First-principles data

PtTeCl<sub>2</sub> in P2<sub>1</sub>/m, #11 by evGW@r2SCAN => theoretical band gap 2.75 eV
Pd<sub>9</sub>Mg<sub>2</sub>Cd intermetallic in P-3m1, #164 by WC => DOS within ~0.4 eV of E<sub>F</sub> 0.857 states/eV per atom
NaAgS (sodium silver sulfide) in P4/nmm, #129 by DFT (r2SCAN) => ΔH<sub>f</sub> -0.74 eV per atom
MgScCo3Ni in R3m by OFR2 => DOS within ~0.4 eV of E<sub>F</sub> 0.899 states/eV per atom, DOS spin polarization near E<sub>F</sub> -43.15 %, maximum atom-resolved spin moment 1.347 μB
Pb<sub>2</sub>GeSi<sub>7</sub> in Imm2, #44 by PET-OMAD-S (machine-learned potential) (remark: without LO-TO splitting) => ω<sub>max</sub>(Γ) 451 cm⁻¹
Al4SiC4 in P63mc by LC-ωPBE => theoretical smallest direct gap 7.583 eV [measured: smallest direct gap = 3.2 eV (hexagonal wurtzite-type Al4SiC4, phase modulated spectroscopic ellipsometry)]
Si<sub>3</sub>CSn<sub>2</sub> in Imm2, #44, -1.5% biaxial strain in the (100) plane by hybrid DFT (HSE06) => atomic volume 20.1 Å³ per atom
thallium(I) orthovanadate (Tl<sub>3</sub>VO<sub>4</sub>) in Imm2, #44, +1.5% uniaxial strain along [100], other dimensions held by evGW@r2SCAN => theoretical smallest direct gap 4.508 eV